Relaxed structures from a DFT study of interstitial Co in Si2CN4 (Aea2)

They can include metastable forms and reference structures, such as a clean host or a free molecule. Learned potentials proposed many of the starting structures, and made any amorphous part.

A periodic cell (C12CoN48Si24, charge +3, atomic moments summing to 2.1 μB), relaxed in r2SCAN with forces of up to 0.13 eV/Å left:
85
Lattice="10.9346 0 0 5.4673 -6.963 -7.2743 5.4673 6.963 -7.2743" pbc="T T T"
C 11.068 -0.062 -14.37
C 16.236 0.037 -14.352
N 13.664 -1.191 -12.301
C 13.584 -0.004 -11.956
C 19.177 0.086 -11.877
N 19.008 1.28 -11.874
N 19.356 -1.107 -11.826
N 13.483 1.161 -11.725
Si 7.629 -4.146 -9.757
Si 13.14 -4.114 -9.682
Si 10.372 -2.831 -9.694
Si 15.869 -2.809 -9.703
Si 11.464 2.805 -9.688
Si 16.906 2.802 -9.731
Si 8.697 4.106 -9.682
Si 14.206 4.175 -9.707
C 16.383 -0.005 -9.489
N 16.448 1.199 -9.51
N 10.659 -1.19 -9.377
N 16.309 -1.207 -9.422
C 10.906 -0.008 -9.397
N 11.147 1.175 -9.357
N 17.06 -3.838 -8.965
N 8.873 -3.285 -8.955
N 14.347 -3.118 -8.955
N 7.502 3.082 -8.962
N 12.973 3.233 -8.953
N 10.233 3.789 -8.967
N 15.719 3.791 -8.954
N 11.62 -3.767 -8.948
Si 5.948 -4.168 -7.28
Si 11.482 -4.12 -7.274
Si 8.691 -2.934 -7.28
Si 14.205 -2.734 -7.277
Si 7.64 2.649 -7.294
Si 13.16 2.916 -7.269
Si 15.941 4.116 -7.281
Si 10.365 4.162 -7.307
N 5.512 -5.835 -7.056
N 5.83 5.676 -7.082
Co 7.999 5.684 -7.09
N 10.234 5.882 -7.072
N 11.209 -5.817 -7.037
N 8.232 -1.332 -7.016
N 13.914 -1.087 -7.02
C 8.168 -0.131 -7.032
C 13.706 0.102 -7.016
N 8.108 1.077 -6.985
N 13.498 1.293 -6.952
N 8.82 3.744 -6.572
N 7.489 -3.942 -6.527
N 12.971 -3.697 -6.534
N 10.21 -3.242 -6.529
N 15.707 -3.175 -6.52
N 6.133 3.043 -6.53
N 11.638 3.339 -6.537
N 14.389 3.926 -6.549
Si 13.126 -4.067 -4.864
Si 10.375 -2.784 -4.878
Si 11.452 2.885 -4.883
Si 8.698 4.102 -4.86
Si 14.212 4.225 -4.854
Si 7.647 -4.148 -4.823
Si 4.941 -2.805 -4.841
Si 5.976 2.789 -4.827
N 10.725 -1.14 -4.69
C 10.9 0.055 -4.719
N 11.069 1.252 -4.698
N 5.378 -1.203 -4.564
C 5.497 -0.005 -4.54
N 5.622 1.191 -4.432
N 6.123 -3.827 -4.096
N 11.61 -3.728 -4.11
N 8.864 -3.159 -4.109
N 3.396 -3.086 -4.093
N 7.496 3.188 -4.086
N 12.961 3.254 -4.131
N 4.777 3.809 -4.109
N 10.217 3.842 -4.121
N 2.489 1.114 -2.399
C 2.633 -0.05 -2.207
C 8.24 0.038 -2.158
N 8.431 -1.153 -2.121
N 8.06 1.229 -2.111
N 2.749 -1.244 -1.865

A periodic cell (C12CoN48Si24, charge +3, atomic moments summing to 3.6 μB), relaxed in r2SCAN with forces of up to 0.11 eV/Å left:
85
Lattice="10.9346 0 0 5.4673 -6.963 -7.2743 5.4673 6.963 -7.2743" pbc="T T T"
C 11.081 -0.062 -14.363
C 16.244 0.045 -14.34
N 13.671 -1.188 -12.298
C 13.6 -0.002 -11.95
C 19.187 0.087 -11.869
N 18.999 1.278 -11.869
N 19.386 -1.103 -11.811
N 13.511 1.163 -11.712
Si 7.644 -4.148 -9.754
Si 13.149 -4.109 -9.676
Si 10.383 -2.831 -9.689
Si 15.88 -2.812 -9.695
Si 11.47 2.809 -9.68
Si 16.921 2.802 -9.726
Si 8.705 4.113 -9.678
Si 14.22 4.178 -9.697
C 16.401 -0.007 -9.486
N 16.473 1.196 -9.503
N 10.683 -1.19 -9.383
N 16.325 -1.209 -9.42
C 10.922 -0.007 -9.394
N 11.155 1.179 -9.346
N 17.071 -3.846 -8.961
N 7.513 3.09 -8.952
N 12.98 3.242 -8.951
N 10.239 3.795 -8.96
N 11.627 -3.77 -8.942
N 8.888 -3.291 -8.947
N 14.357 -3.118 -8.946
N 15.733 3.789 -8.95
Si 5.958 -4.168 -7.275
Si 11.493 -4.118 -7.267
Si 8.696 -2.932 -7.274
Si 14.215 -2.727 -7.268
Si 7.65 2.649 -7.286
Si 13.174 2.923 -7.267
Si 15.952 4.118 -7.275
Si 10.377 4.176 -7.3
N 5.848 5.676 -7.079
Co 8 5.674 -7.083
N 10.243 5.892 -7.065
N 5.519 -5.836 -7.044
N 11.219 -5.809 -7.018
N 8.232 -1.331 -7.009
N 13.928 -1.079 -7.014
C 8.179 -0.13 -7.026
C 13.717 0.11 -7.008
N 8.13 1.079 -6.98
N 13.508 1.3 -6.943
N 8.834 3.741 -6.564
N 7.502 -3.953 -6.518
N 12.981 -3.688 -6.525
N 10.217 -3.24 -6.52
N 15.716 -3.177 -6.513
N 6.144 3.046 -6.519
N 11.655 3.353 -6.534
N 14.398 3.935 -6.541
Si 13.135 -4.064 -4.858
Si 10.384 -2.775 -4.869
Si 11.464 2.893 -4.884
Si 8.711 4.108 -4.853
Si 7.659 -4.151 -4.81
Si 4.947 -2.806 -4.834
Si 5.988 2.786 -4.818
Si 14.225 4.227 -4.847
N 10.735 -1.132 -4.677
C 10.912 0.063 -4.71
N 11.085 1.259 -4.696
N 5.382 -1.203 -4.557
C 5.51 -0.006 -4.527
N 5.647 1.188 -4.412
N 6.129 -3.829 -4.093
N 11.619 -3.72 -4.104
N 8.875 -3.155 -4.101
N 3.403 -3.086 -4.089
N 7.505 3.196 -4.08
N 12.969 3.266 -4.126
N 4.787 3.802 -4.102
N 10.231 3.844 -4.114
N 2.506 1.113 -2.405
C 2.645 -0.05 -2.201
N 8.454 -1.148 -2.107
C 8.259 0.044 -2.148
N 8.08 1.235 -2.106
N 2.758 -1.241 -1.854

A periodic cell (C12CoN48Si24, charge +1, atomic moments summing to 2 μB), relaxed in r2SCAN with forces of up to 0.35 eV/Å left:
85
Lattice="10.9346 0 0 5.4673 -6.963 -7.2743 5.4673 6.963 -7.2743" pbc="T T T"
C 11 0.007 -14.34
C 16.408 0.019 -14.307
N 13.686 -1.19 -12.226
C 13.612 0.006 -11.991
N 19.321 -1.131 -11.893
C 19.169 0.066 -11.889
N 13.504 1.181 -11.774
N 19.025 1.263 -11.83
Si 7.664 -4.148 -9.728
Si 13.15 -4.127 -9.693
Si 10.402 -2.812 -9.693
Si 15.879 -2.81 -9.699
Si 11.475 2.819 -9.694
Si 16.932 2.804 -9.723
Si 8.725 4.143 -9.674
Si 14.209 4.167 -9.698
C 16.405 -0.003 -9.473
N 16.524 1.194 -9.454
N 10.715 -1.179 -9.402
N 16.282 -1.201 -9.432
C 10.907 0.011 -9.432
N 11.093 1.203 -9.4
N 17.087 -3.81 -8.962
N 8.895 -3.239 -8.95
N 14.362 -3.147 -8.951
N 7.533 3.098 -8.973
N 12.99 3.199 -8.951
N 10.26 3.814 -8.963
N 15.733 3.79 -8.961
N 11.634 -3.769 -8.95
Si 5.978 -4.131 -7.275
Si 11.486 -4.123 -7.272
Si 8.718 -2.883 -7.278
Si 14.211 -2.773 -7.275
Si 7.676 2.712 -7.3
Si 13.158 2.855 -7.274
Si 15.897 4.129 -7.29
Si 10.428 4.164 -7.294
Co 7.574 5.415 -7.081
N 5.483 -5.751 -7.048
N 11.169 -5.763 -7.001
N 8.266 -1.278 -7.011
N 13.886 -1.142 -7.014
C 8.179 -0.079 -7.027
C 13.7 0.048 -7.026
N 8.09 1.126 -6.977
N 13.514 1.238 -6.972
N 5.549 5.74 -7.026
N 10.689 5.801 -7.003
N 8.885 3.76 -6.568
N 7.518 -3.884 -6.523
N 12.989 -3.731 -6.521
N 10.239 -3.186 -6.529
N 15.722 -3.147 -6.515
N 6.175 3.142 -6.526
N 11.639 3.22 -6.532
N 14.379 3.849 -6.537
Si 10.397 -2.788 -4.862
Si 11.473 2.853 -4.861
Si 8.736 4.137 -4.868
Si 14.213 4.201 -4.854
Si 7.667 -4.144 -4.826
Si 13.144 -4.087 -4.845
Si 4.947 -2.784 -4.837
Si 6.003 2.829 -4.83
N 5.368 -1.174 -4.575
N 10.756 -1.154 -4.624
C 5.504 0.023 -4.577
C 10.915 0.042 -4.636
N 11.069 1.238 -4.588
N 5.642 1.219 -4.507
N 6.144 -3.793 -4.1
N 11.619 -3.749 -4.109
N 8.881 -3.154 -4.105
N 3.406 -3.077 -4.091
N 7.523 3.211 -4.095
N 12.989 3.219 -4.115
N 4.793 3.826 -4.107
N 10.249 3.836 -4.116
N 2.534 1.141 -2.28
C 8.238 0.022 -2.182
N 8.079 1.216 -2.182
N 8.406 -1.171 -2.116
C 2.664 -0.035 -2.11
N 2.767 -1.237 -1.845

A periodic cell (C12CoN48Si24, charge -1), relaxed in r2SCAN with forces of up to 0.18 eV/Å left:
85
Lattice="10.9346 0 0 5.4673 -6.963 -7.2743 5.4673 6.963 -7.2743" pbc="T T T"
C 16.402 -0.019 -14.301
C 11.235 0.026 -14.193
Co 12.173 -1.165 -13.186
C 13.194 -0.029 -12.173
N 13.742 -1.218 -12.083
C 19.146 -0.014 -11.864
N 19.258 -1.215 -11.837
N 13.518 1.146 -11.801
N 19.009 1.184 -11.811
Si 13.158 -4.168 -9.69
Si 7.695 -4.114 -9.688
Si 10.437 -2.809 -9.677
Si 15.884 -2.789 -9.7
Si 11.49 2.819 -9.713
Si 16.948 2.853 -9.682
Si 14.207 4.125 -9.715
Si 8.77 4.169 -9.701
C 10.954 0.007 -9.464
C 16.356 0.05 -9.457
N 10.837 -1.192 -9.409
N 16.146 -1.136 -9.448
N 11.055 1.208 -9.439
N 16.562 1.237 -9.391
N 17.14 -3.689 -8.953
N 7.543 3.204 -8.954
N 10.286 3.802 -8.956
N 11.645 -3.795 -8.935
N 8.92 -3.152 -8.937
N 14.38 -3.204 -8.947
N 13.009 3.144 -8.947
N 15.735 3.843 -8.942
N 5.549 -5.743 -7.254
Si 6.026 -4.168 -7.293
Si 11.482 -4.165 -7.26
Si 14.227 -2.86 -7.267
Si 8.755 -2.805 -7.255
Si 7.683 2.847 -7.279
Si 13.166 2.78 -7.272
Si 10.448 4.117 -7.273
Si 15.843 4.261 -7.268
N 11.064 -5.782 -7.003
N 8.425 -1.158 -7.005
N 13.797 -1.244 -6.999
C 8.143 0.014 -7.038
C 13.656 -0.048 -7.041
N 13.503 1.147 -7.019
N 7.838 1.182 -7.016
N 10.809 5.746 -6.999
N 15.981 5.883 -6.876
N 7.541 -3.772 -6.525
N 13.01 -3.835 -6.518
N 10.283 -3.166 -6.519
N 15.75 -3.165 -6.526
N 11.662 3.155 -6.516
N 6.226 3.391 -6.488
N 8.969 3.68 -6.523
N 14.381 3.729 -6.51
Si 7.685 -4.229 -4.855
Si 4.968 -2.801 -4.857
Si 8.751 4.157 -4.869
Si 13.167 -4.157 -4.834
Si 10.414 -2.829 -4.838
N 5.585 1.238 -4.756
Si 11.482 2.82 -4.834
Si 6.025 2.865 -4.849
Si 14.218 4.137 -4.846
C 5.451 0.04 -4.7
N 5.302 -1.153 -4.604
N 10.765 -1.193 -4.563
C 10.929 0 -4.594
N 11.086 1.197 -4.568
N 6.18 -3.752 -4.097
N 11.652 -3.776 -4.088
N 3.446 -3.165 -4.102
N 8.906 -3.213 -4.105
N 7.555 3.132 -4.093
N 13.01 3.157 -4.1
N 4.798 3.794 -4.074
N 10.271 3.814 -4.101
N 2.94 -1.165 -2.174
N 8.304 -1.226 -2.188
C 2.77 0.03 -2.176
C 8.167 -0.03 -2.186
N 2.61 1.223 -2.138
N 7.997 1.162 -2.136

A periodic cell (C12CoN48Si24, charge -1, atomic moments summing to 1.8 μB), relaxed in r2SCAN with forces of up to 0.20 eV/Å left:
85
Lattice="10.9346 0 0 5.4673 -6.963 -7.2743 5.4673 6.963 -7.2743" pbc="T T T"
C 16.393 -0.011 -14.314
C 11.15 0.102 -14.114
Co 12.231 -0.945 -13.043
C 13.434 0.092 -12.104
N 13.74 -1.176 -11.852
C 19.154 0.004 -11.884
N 19.328 -1.189 -11.848
N 18.973 1.195 -11.847
N 13.835 1.23 -11.684
Si 7.653 -4.125 -9.711
Si 13.146 -4.144 -9.703
Si 10.407 -2.836 -9.697
Si 15.867 -2.788 -9.71
Si 11.487 2.793 -9.701
Si 16.935 2.839 -9.7
Si 8.751 4.154 -9.706
Si 14.205 4.165 -9.713
N 10.775 -1.207 -9.454
N 16.178 -1.15 -9.458
C 10.942 -0.014 -9.451
C 16.383 0.036 -9.463
N 11.097 1.18 -9.371
N 16.603 1.218 -9.39
N 17.106 -3.71 -8.956
N 8.895 -3.198 -8.951
N 14.356 -3.168 -8.953
N 7.525 3.196 -8.957
N 12.998 3.178 -8.96
N 10.265 3.781 -8.962
N 15.72 3.81 -8.96
N 11.63 -3.791 -8.946
N 16.256 -5.746 -7.322
Si 5.959 -4.198 -7.298
Si 11.471 -4.151 -7.271
Si 8.705 -2.874 -7.266
Si 14.211 -2.818 -7.273
Si 7.672 2.795 -7.286
Si 13.15 2.825 -7.284
Si 10.403 4.13 -7.281
Si 15.878 4.196 -7.281
C 8.174 -0.044 -7.059
N 8.031 1.155 -7.061
N 11.13 -5.787 -7.032
N 8.314 -1.241 -7.001
N 13.809 -1.193 -7.008
C 13.679 0.006 -7.041
N 13.547 1.204 -7.007
N 5.327 5.795 -6.978
N 10.727 5.764 -6.996
N 7.507 -3.877 -6.533
N 12.984 -3.781 -6.522
N 10.239 -3.198 -6.524
N 15.728 -3.149 -6.527
N 6.149 3.152 -6.541
N 11.632 3.177 -6.531
N 8.9 3.744 -6.527
N 14.358 3.798 -6.536
Si 4.976 -2.847 -4.85
Si 10.399 -2.803 -4.854
Si 6.007 2.798 -4.859
Si 11.458 2.842 -4.85
Si 14.215 4.146 -4.862
Si 8.714 4.19 -4.852
Si 7.725 -4.226 -4.835
Si 13.143 -4.139 -4.847
N 10.835 -1.179 -4.655
C 5.503 -0.029 -4.601
C 10.948 0.021 -4.644
N 5.618 1.172 -4.598
N 11.066 1.22 -4.583
N 5.387 -1.229 -4.542
N 6.167 -3.857 -4.109
N 11.627 -3.768 -4.102
N 3.44 -3.177 -4.108
N 8.867 -3.091 -4.127
N 7.523 3.154 -4.107
N 12.985 3.189 -4.117
N 4.784 3.759 -4.098
N 10.244 3.818 -4.113
N 2.929 -1.178 -2.17
C 2.725 0.011 -2.206
C 8.2 0.003 -2.161
N 2.529 1.199 -2.195
N 8.031 1.194 -2.179
N 8.344 -1.192 -2.092

A periodic cell (C12CoN48Si24, charge -3), relaxed in r2SCAN with forces of up to 0.36 eV/Å left:
85
Lattice="10.9346 0 0 5.4673 -6.963 -7.2743 5.4673 6.963 -7.2743" pbc="T T T"
C 16.448 -0.092 -14.297
C 11.368 0.048 -14.314
C 13.48 0.094 -12.676
N 13.684 -1.193 -12.393
N 13.531 1.118 -11.87
N 19.25 -1.174 -11.81
C 19.171 0.032 -11.838
N 19.066 1.235 -11.773
Si 7.672 -4.27 -9.673
Si 13.161 -4.134 -9.716
Si 10.411 -2.851 -9.679
Si 15.877 -2.811 -9.711
Si 11.487 2.803 -9.71
Si 16.927 2.843 -9.681
Si 14.211 4.134 -9.719
Si 8.711 4.271 -9.6
N 16.171 -1.16 -9.452
C 16.326 0.035 -9.483
N 10.833 -1.227 -9.417
C 10.983 -0.029 -9.448
N 11.124 1.168 -9.399
N 16.477 1.229 -9.444
N 17.093 -3.744 -8.952
N 8.901 -3.214 -8.951
N 7.532 3.111 -8.967
N 10.272 3.762 -8.959
N 11.643 -3.827 -8.936
N 14.36 -3.169 -8.939
N 13.001 3.174 -8.94
N 15.723 3.837 -8.948
Si 5.969 -4.183 -7.264
Si 11.508 -4.22 -7.258
Si 8.757 -2.87 -7.279
Si 14.214 -2.82 -7.256
Si 7.634 2.754 -7.288
Si 13.192 2.832 -7.261
Si 10.412 4.05 -7.279
Si 15.904 4.315 -7.261
C 8.168 -0.06 -7.066
C 13.679 0.002 -7.054
N 7.739 1.067 -7.05
Co 7.633 6.394 -7.069
N 11.24 -5.873 -7.027
N 5.404 -5.704 -6.996
N 8.592 -1.19 -7.033
N 13.728 -1.204 -7.03
N 13.62 1.205 -7.023
N 10.783 5.683 -6.961
N 16.102 5.907 -7.02
N 13.008 -3.802 -6.495
N 7.498 -3.731 -6.53
N 10.267 -3.279 -6.518
N 15.734 -3.077 -6.51
N 11.663 3.129 -6.522
N 6.156 3.22 -6.528
N 8.958 3.535 -6.526
N 14.376 3.817 -6.512
Si 7.68 -4.252 -4.881
Si 10.401 -2.859 -4.852
Si 6.004 2.876 -4.86
Si 8.701 4.216 -4.936
Si 13.189 -4.104 -4.799
Si 4.957 -2.779 -4.821
Si 11.461 2.823 -4.834
Si 14.186 4.157 -4.836
N 10.758 -1.208 -4.648
C 5.51 0.041 -4.586
C 10.901 -0.009 -4.641
N 5.646 1.238 -4.59
N 11.023 1.192 -4.603
N 5.397 -1.16 -4.531
N 6.162 -3.791 -4.1
N 11.645 -3.778 -4.088
N 8.893 -3.218 -4.11
N 3.418 -3.058 -4.054
N 7.514 3.229 -4.097
N 12.977 3.169 -4.087
N 4.775 3.808 -4.087
N 10.231 3.827 -4.122
N 8.298 -1.203 -2.252
C 8.209 -0.001 -2.254
N 2.574 1.089 -2.28
N 8.093 1.199 -2.234
N 2.845 -1.21 -1.695
C 2.557 0.081 -1.455

A periodic cell (C12CoN48Si24, charge -2, atomic moments summing to 1 μB), relaxed in r2SCAN with forces of up to 0.23 eV/Å left:
85
Lattice="10.9346 0 0 5.4673 -6.963 -7.2743 5.4673 6.963 -7.2743" pbc="T T T"
C 16.462 -0.08 -14.297
C 11.363 0.112 -14.341
C 13.45 0.064 -12.584
N 13.698 -1.21 -12.42
N 19.281 -1.14 -11.802
C 19.176 0.064 -11.836
N 13.499 1.094 -11.808
N 19.058 1.265 -11.791
Si 7.658 -4.27 -9.697
Si 13.158 -4.123 -9.708
Si 10.399 -2.854 -9.674
Si 15.876 -2.805 -9.714
Si 11.484 2.795 -9.695
Si 16.924 2.842 -9.69
Si 14.212 4.144 -9.72
Si 8.71 4.243 -9.607
N 16.21 -1.164 -9.46
C 16.34 0.034 -9.493
N 16.468 1.231 -9.46
N 10.776 -1.223 -9.389
C 10.957 -0.029 -9.417
N 11.126 1.165 -9.367
N 17.083 -3.761 -8.957
N 8.892 -3.26 -8.951
N 7.528 3.107 -8.963
N 10.266 3.765 -8.957
N 11.639 -3.817 -8.934
N 14.358 -3.147 -8.94
N 13 3.191 -8.942
N 15.727 3.839 -8.947
Si 5.939 -4.18 -7.274
Si 11.507 -4.205 -7.257
Si 8.727 -2.919 -7.279
Si 14.21 -2.778 -7.259
Si 7.635 2.725 -7.287
Si 13.208 2.871 -7.262
Si 10.413 4.06 -7.28
Si 15.942 4.28 -7.268
N 5.3 -5.718 -7.052
C 8.134 -0.105 -7.065
N 7.782 1.048 -7.061
Co 7.629 6.367 -7.073
N 11.274 -5.867 -7.022
N 8.473 -1.261 -7.017
N 13.765 -1.151 -7.034
C 13.721 0.055 -7.038
N 13.676 1.261 -6.986
N 10.741 5.704 -6.967
N 5.557 5.818 -7.022
N 7.484 -3.829 -6.532
N 12.997 -3.752 -6.498
N 10.243 -3.292 -6.517
N 15.727 -3.082 -6.507
N 6.144 3.169 -6.527
N 11.675 3.158 -6.525
N 8.958 3.525 -6.533
N 14.385 3.9 -6.524
Si 7.657 -4.269 -4.858
Si 10.381 -2.849 -4.858
Si 8.705 4.178 -4.939
Si 13.172 -4.076 -4.808
Si 4.953 -2.778 -4.814
Si 11.465 2.832 -4.844
Si 6.001 2.857 -4.849
Si 14.193 4.191 -4.831
N 10.719 -1.194 -4.671
C 10.891 0.002 -4.663
C 5.516 0.029 -4.562
N 5.647 1.227 -4.557
N 11.041 1.2 -4.622
N 5.41 -1.172 -4.51
N 6.142 -3.811 -4.094
N 11.634 -3.754 -4.09
N 8.874 -3.224 -4.113
N 3.409 -3.047 -4.055
N 7.511 3.231 -4.092
N 12.978 3.194 -4.098
N 4.777 3.809 -4.088
N 10.227 3.824 -4.124
N 2.539 1.068 -2.34
N 8.343 -1.186 -2.218
C 8.23 0.015 -2.243
N 8.103 1.214 -2.232
N 2.832 -1.224 -1.69
C 2.526 0.053 -1.548

A periodic cell (C12CoN48Si24, atomic moments summing to 1.1 μB), relaxed in r2SCAN with forces of up to 0.22 eV/Å left:
85
Lattice="10.9346 0 0 5.4673 -6.963 -7.2743 5.4673 6.963 -7.2743" pbc="T T T"
C 16.397 -0.019 -14.276
C 11.111 0.084 -14.157
Co 12.188 -1.232 -13.245
C 13.327 -0.032 -12.217
N 13.641 -1.268 -12.038
N 19.303 -1.189 -11.878
C 19.164 0.01 -11.871
N 13.567 1.148 -11.888
N 19.021 1.205 -11.799
Si 13.154 -4.187 -9.677
Si 7.688 -4.111 -9.684
Si 10.439 -2.814 -9.679
Si 15.872 -2.794 -9.698
Si 11.481 2.81 -9.708
Si 16.958 2.834 -9.702
Si 14.202 4.111 -9.722
Si 8.764 4.178 -9.696
N 16.154 -1.149 -9.458
C 10.956 0 -9.455
C 16.377 0.034 -9.467
N 10.864 -1.202 -9.421
N 11.043 1.203 -9.423
N 16.594 1.217 -9.41
N 13.003 3.138 -8.953
N 7.54 3.204 -8.952
N 10.283 3.807 -8.956
N 15.727 3.793 -8.956
N 11.636 -3.815 -8.938
N 17.119 -3.708 -8.95
N 14.367 -3.197 -8.947
N 8.916 -3.147 -8.944
Si 11.489 -4.168 -7.257
Si 6.008 -4.099 -7.276
Si 8.763 -2.8 -7.264
Si 14.211 -2.826 -7.269
Si 7.681 2.825 -7.286
Si 13.159 2.795 -7.275
Si 10.442 4.123 -7.273
Si 15.839 4.203 -7.3
N 5.485 -5.676 -7.111
N 16.125 5.857 -7.057
N 11.101 -5.79 -6.989
N 8.452 -1.156 -6.999
N 13.759 -1.219 -7.007
C 8.142 0.007 -7.034
C 13.652 -0.02 -7.034
N 7.81 1.169 -7.012
N 13.535 1.179 -6.997
N 10.748 5.752 -6.951
N 7.533 -3.757 -6.532
N 13.014 -3.82 -6.519
N 10.279 -3.177 -6.522
N 15.742 -3.102 -6.524
N 11.659 3.168 -6.515
N 6.225 3.392 -6.487
N 8.958 3.674 -6.521
N 14.374 3.768 -6.52
Si 7.685 -4.2 -4.867
Si 8.745 4.087 -4.859
Si 13.171 -4.14 -4.837
Si 4.968 -2.788 -4.843
Si 10.418 -2.824 -4.845
N 5.547 1.231 -4.767
Si 6.012 2.844 -4.848
Si 11.488 2.819 -4.837
Si 14.22 4.149 -4.843
C 5.46 0.03 -4.675
N 10.756 -1.188 -4.562
C 10.925 0.005 -4.596
N 11.084 1.202 -4.569
N 5.36 -1.165 -4.541
N 6.17 -3.79 -4.108
N 11.653 -3.772 -4.098
N 8.906 -3.216 -4.113
N 3.445 -3.145 -4.098
N 7.543 3.103 -4.087
N 13.006 3.179 -4.095
N 4.803 3.798 -4.082
N 10.263 3.81 -4.103
N 8.33 -1.238 -2.17
C 2.754 0.032 -2.161
C 8.193 -0.041 -2.176
N 2.923 -1.163 -2.134
N 2.581 1.224 -2.126
N 8.04 1.153 -2.125

A periodic cell (C12CoN48Si24, charge +2, atomic moments summing to 2.8 μB), relaxed in r2SCAN with forces of up to 0.16 eV/Å left:
85
Lattice="10.9346 0 0 5.4673 -6.963 -7.2743 5.4673 6.963 -7.2743" pbc="T T T"
C 11.059 -0.063 -14.362
C 16.239 0.043 -14.345
N 13.662 -1.191 -12.286
C 13.588 -0.004 -11.941
C 19.163 0.083 -11.889
N 19.007 1.278 -11.888
N 19.327 -1.112 -11.839
N 13.499 1.162 -11.706
Si 7.634 -4.15 -9.761
Si 13.141 -4.12 -9.677
Si 10.379 -2.823 -9.693
Si 15.871 -2.807 -9.697
Si 11.465 2.8 -9.683
Si 16.905 2.796 -9.735
Si 8.7 4.103 -9.689
Si 14.203 4.182 -9.7
C 16.408 -0.015 -9.497
N 16.457 1.188 -9.521
N 10.657 -1.187 -9.378
N 16.354 -1.219 -9.422
C 10.887 -0.002 -9.394
N 11.114 1.184 -9.35
N 17.06 -3.854 -8.965
N 8.877 -3.297 -8.95
N 14.342 -3.1 -8.957
N 7.507 3.077 -8.964
N 12.976 3.223 -8.955
N 10.236 3.8 -8.966
N 15.724 3.79 -8.963
N 11.615 -3.774 -8.948
Si 5.949 -4.171 -7.278
Si 11.487 -4.115 -7.276
Si 8.685 -2.931 -7.28
Si 14.204 -2.725 -7.278
Si 7.637 2.648 -7.296
Si 13.162 2.914 -7.275
Si 15.941 4.103 -7.293
Si 10.367 4.17 -7.306
N 5.823 5.675 -7.077
Co 7.982 5.684 -7.087
N 10.238 5.888 -7.066
N 5.498 -5.837 -7.044
N 11.211 -5.81 -7.026
N 8.219 -1.33 -7.02
N 13.912 -1.084 -7.005
C 8.167 -0.129 -7.034
C 13.703 0.106 -7
N 8.116 1.08 -6.985
N 13.498 1.296 -6.932
N 8.823 3.738 -6.568
N 14.395 3.919 -6.551
N 7.494 -3.953 -6.52
N 12.974 -3.69 -6.534
N 10.205 -3.243 -6.53
N 15.705 -3.182 -6.52
N 6.135 3.042 -6.521
N 11.64 3.347 -6.538
Si 13.124 -4.071 -4.864
Si 10.379 -2.78 -4.875
Si 11.459 2.885 -4.886
Si 8.7 4.098 -4.854
Si 14.211 4.231 -4.858
Si 7.646 -4.148 -4.808
Si 4.937 -2.804 -4.841
Si 5.97 2.786 -4.816
N 10.72 -1.133 -4.691
C 10.888 0.062 -4.723
N 11.053 1.26 -4.708
N 5.398 -1.207 -4.589
C 5.498 -0.007 -4.55
N 5.602 1.19 -4.434
N 6.117 -3.83 -4.096
N 11.61 -3.727 -4.112
N 8.867 -3.156 -4.109
N 3.391 -3.08 -4.098
N 7.496 3.187 -4.085
N 12.967 3.249 -4.133
N 4.778 3.82 -4.109
N 10.222 3.841 -4.119
N 2.492 1.109 -2.419
C 2.629 -0.054 -2.215
C 8.255 0.044 -2.164
N 8.426 -1.149 -2.132
N 8.1 1.24 -2.121
N 2.742 -1.247 -1.87

A periodic cell (C12CoN48Si24, charge +1, atomic moments summing to 1.9 μB), relaxed in r2SCAN with forces of up to 0.19 eV/Å left:
85
Lattice="10.9346 0 0 5.4673 -6.963 -7.2743 5.4673 6.963 -7.2743" pbc="T T T"
C 16.436 -0.023 -14.338
C 10.882 0.061 -14.3
C 13.648 -0.029 -11.914
N 13.592 1.174 -11.941
N 13.707 -1.232 -11.836
N 19.365 -1.207 -11.789
C 19.15 -0.019 -11.81
N 18.936 1.169 -11.767
Si 13.157 -4.199 -9.689
Si 7.619 -4.143 -9.686
Si 10.422 -2.939 -9.687
Si 15.832 -2.748 -9.687
Si 11.474 2.67 -9.706
Si 16.889 2.896 -9.683
Si 14.105 4.115 -9.7
Si 8.758 4.159 -9.715
C 10.96 -0.133 -9.451
N 10.873 -1.333 -9.425
N 16.13 -1.104 -9.427
C 16.336 0.086 -9.419
N 11.048 1.071 -9.414
N 16.534 1.277 -9.349
N 7.478 3.314 -8.956
N 10.269 3.697 -8.961
N 15.657 3.894 -8.962
N 11.613 -3.958 -8.933
N 17.069 -3.697 -8.939
N 8.898 -3.257 -8.941
N 14.33 -3.187 -8.935
N 12.984 3.039 -8.938
Si 5.976 -4.089 -7.272
Si 8.735 -2.8 -7.282
Si 14.17 -2.824 -7.254
Si 7.654 2.869 -7.301
Si 10.417 4.092 -7.271
Si 15.836 4.206 -7.271
N 10.896 5.744 -7.317
Si 11.46 -4.189 -7.223
Si 13.139 2.774 -7.238
N 8.392 -1.154 -7.092
C 8.217 0.041 -7.128
N 8.044 1.236 -7.119
N 5.575 -5.708 -7.015
N 13.712 -1.224 -6.989
C 13.619 -0.024 -6.964
N 5.247 5.83 -6.98
N 13.519 1.175 -6.865
N 11.054 -5.808 -6.833
N 12.99 -3.844 -6.506
N 7.495 -3.74 -6.526
N 10.246 -3.175 -6.523
N 15.708 -3.11 -6.504
N 6.149 3.24 -6.542
N 11.616 3.157 -6.499
N 8.892 3.809 -6.526
N 14.334 3.798 -6.518
Si 7.669 -4.179 -4.871
Si 6.003 2.787 -4.894
Si 13.111 -4.176 -4.82
Si 4.949 -2.857 -4.817
Si 10.37 -2.803 -4.842
N 5.662 1.11 -4.817
Si 11.438 2.822 -4.818
Si 8.707 4.136 -4.837
Si 14.2 4.122 -4.829
N 10.704 -1.172 -4.558
C 5.539 -0.066 -4.631
C 10.861 0.023 -4.581
N 11.003 1.22 -4.535
N 5.44 -1.262 -4.345
N 6.134 -3.906 -4.11
N 11.598 -3.756 -4.089
N 3.408 -3.183 -4.106
N 8.853 -3.188 -4.097
N 7.511 3.107 -4.101
N 12.963 3.17 -4.087
N 4.768 3.666 -4.086
N 10.237 3.839 -4.092
N 7.898 -1.288 -2.192
Co 5.586 -1.235 -2.219
N 3.308 -1.103 -2.177
C 8.071 -0.068 -2.208
C 2.814 0.021 -2.188
N 8.159 1.13 -2.169
N 2.394 1.145 -2.149
